Computed values

compound & space group & system & method & remark & result & expt. \\
\hline
In2GaAlN4 & P21 & - & PET-MAD-S 1.6 (machine-learned potential) & - & min. optical phonon freq. at Γ (imag. as negative) 104.1 1/cm & - \\
LuTe & Fm3̄m, No. 225 & constrained to the LuSe lattice & DFT-PBE & - & electronic density of states near the Fermi level (within about 0.2 eV) 0.431 states/eV per atom; average v_F 9.603 10⁵ m/s & - \\
ordered W₀.₅Mo₀.₅Te₂ & - & 2D slab, +0.8% in-plane biaxial strain & DFT-r2SCAN & without LO-TO splitting & maximum zone-center phonon frequency (no LO-TO splitting) 282 1/cm & - \\
ordered In₀.₅Al₀.₅P & P3m1, No. 156 & constrained to the InAlAs₂ lattice & GLLB-SC & - & calculated lowest direct bandgap 2.004 eV & In0.5Al0.5P (alloy, F-43m): smallest direct gap 2.61 eV (film, 6e+17 carriers per cm³, p-type cladding layer in laser structure, photoreflectance) \\
B1 PbSe & - & ε_biax = -1% in the (111) plane & DFT-PBEsol & - & elastic strain energy 1.339 meV atom⁻¹; mean in-plane normal stress in the tension-positive convention -0.745 GPa & - \\
rocksalt InN & Fm3̄m, No. 225 & - & DFT-PBE & - & volume 13.4 A^3/atom & InN (P63mc): volume 15.39 Å³/atom (diffraction) \\
ordered Ge₀.₁₂₅Si₀.₈₇₅ & Amm2, No. 38 & +1% biaxial strain parallel to (100), zero out-of-plane strain & Tersoff (force field) & - & elastic strain energy 2.850 meV atom⁻¹; mean in-plane normal stress in the tension-positive convention 2.199 GPa & - \\
ordered Mg₀.₂Zn₀.₈S & I4̄, No. 82 & - & DFT-PBEsol & - & reciprocal of the direction-averaged inverse hole effective mass 0.410 m₀ & - \\
ordered NiGe₀.₁₂₅Si₀.₈₇₅ & Cm, No. 8 & ε_biax = -1.5% in the (001) plane & DFT-PBEsol & - & maximum first-shell Ni–neighbour separation r_max 2.752 Å; lattice strain perpendicular to the (001) planes 1.319 % & - \\
SiO₂ & I4₁/amd, No. 141 & - & DFT-PBE & - & formation energy -2.50 eV atom⁻¹ & SiO2 (cristobalite): formation enthalpy -909.5 kJ/mol (298 K) \\
ordered Zr₀.₅Ti₀.₅MoSi₂ & Pmm2, No. 25 & - & LAK & doubtful: it includes the strain energy of another functional's geometry & formation energy -0.19 eV atom⁻¹ & - \\
K₂AgVSe₄ & Fddd, No. 70 & ε_biax = -1% in the (001) plane & DFT-PBEsol & - & maximum first-shell V–neighbour separation r_max 2.303 Å; lattice strain perpendicular to the (001) planes 0.721 % & - \\